ordered CsNa0.25Li0.75Se (space group I-42m); r²SCAN; volume per atom 30.4 A^3/atom
LuO4Ta (space group P2/c); rev-vdW-DF2; volume per atom 12.0 A^3/atom [measured: volume 11.92 Å³/atom (diffraction)]
AlIn4N3Sb2 (space group Imm2); HSE; volume per atom 20.9 A^3/atom
CdPdRhSc (space group F-43m); PET-OMat-S (machine-learned potential); polycrystalline shear modulus in the Voigt-Reuss-Hill approximation 29.21 GPa; VRH Young's modulus 81.33 GPa; elastic stiffness coefficient c11 136.0 GPa; elastic stiffness coefficient c12 120.2 GPa; elastic stiffness coefficient c44 64.43 GPa; VRH Poisson's ratio 0.392
Ca3WO6 (space group P21/c); HSEsol+SOC; lowest ω_opt(Γ) (< 0 if imaginary) 76.54 cm⁻¹
Ba2O6SbSc (space group Fm-3m); MACE-MPA-0 (machine-learned potential); volume per atom 14.3 A^3/atom
LaSe2 (space group Immm); GGA-PBEsol; volume per atom 28.3 A^3/atom
SnS (space group Cmc21), -4.5% biaxial strain in the (001) plane; MS0; calculated band gap 1.01 eV [measured: unstrained SnS (orthorhombic distorted rocksalt): band gap 1.1 eV]
Ge3Pb3C2 (space group R3m); MACE-MPA-0 (machine-learned potential); lowest ω_opt(Γ) (< 0 if imaginary) 20.36 cm⁻¹
ordered RhSn1.5Ge0.5 (space group Fmm2); r²SCAN; volume per atom 18.8 A^3/atom
Cu2S2Se2SiZn (space group Fmm2), -3% (001) biaxial strain, out-of-plane dimension fixed; BLYP; calculated Eg (direct) 0.718 eV
BiGeRb2SbSn (space group Cm); GGA-PBEsol; compression modulus 24 GPa